DFT-PBEsol predicts that NaCl-type SnSb (+1% uniaxial deformation along [001]) has a cell volume per atom of 28.5 Å³/atom. Measurements on unstrained SnSb (Fm-3m) find a volume of 28.79 Å³/atom (diffraction).